DFT results

We ran revPBE on RbInS<sub>2</sub> (C2/c) and found that its formation energy from the elements is -0.93 eV per atom.
Measurements on LaScO3 (Pnma) find a volume of 13.31 Å³/atom (diffraction). When orthorhombic perovskite lanthanum scandate is calculated with PBE0, the atomic volume is 13.2 Å3/atom.
We ran MS2 on KCu<sub>4</sub>AsS<sub>4</sub> (P2<sub>1</sub>) and found that its formation energy from the elements is -0.35 eV per atom.
Measurements on Cs2AgInCl6 (Fm-3m) find a = 10.469 Å (213 K, diffraction). We ran r2SCANh on cesium silver indium chloride double perovskite and found that its lattice constant a is 10.512 Å.
When γ-Ag2WO4 (Fd-3m) is calculated with SCAN, the atomic volume is 14.4 Å3/atom.
In experiments on CsSmGeSe4 (P212121), the band gap is 2.2 eV. When CsSmGeSe4 (P212121) is calculated with HSE06+D3 (remark: 4f levels left out), the calculated band-gap energy is 2.50 eV.
Experimentally, TiO2 (P42/mnm) has a bulk modulus of 206 GPa (rutile). When rutile TiO2 (P42/mnm) is calculated with LAK, the compression modulus is 228 GPa.
In the lab, Tm (P63/mmc) shows a bulk modulus of 44.4 GPa (300 K). We ran r2SCAN+D4 on hcp Tm (P63/mmc) and found that its compression modulus is 46 GPa.
Experimentally, GdFeO3 (Pnma) has a saturation moment per atom of 0.0098 μB (orthoferrite, in a saturating field, weak ferromagnetic moment of canted antiferromagnet). When orthorhombic gadolinium orthoferrite is calculated with revPBE+D3 (remark: in its own antiferromagnetic order), the net magnetic moment μ is 0.00 μB/atom.
Experiment gives Li2SO4·H2O (P21) a refractive index of 1.4708 (single crystal, at 1530 nm, greatest principal value, 298 K) and a size of the birefringence of 0.025 (single crystal, at 532 nm). We ran PBE+D3 on Li<sub>2</sub>SO<sub>4</sub>·H<sub>2</sub>O (P2<sub>1</sub>) (remark: of the electrons alone, at long wavelengths) and found that its refr. index is 1.51 and its double refraction is 0.0389.
When CsI (Pm-3m) is measured, the zone-centre TO phonon is 62 cm⁻¹ (infrared reflectivity oscillator fit). When CsCl-type cesium iodide (Pm-3m) is calculated with revPBE, the zone-center TO phonon frequency is 33.3 cm^-1.
Experimentally, CaAl2 (Fd-3m) has a volume of 21.49 Å³/atom (diffraction). When C15 CaAl2 (Fd-3m) is calculated with HSE06 hybrid DFT, the atomic volume is 21.3 Å3/atom.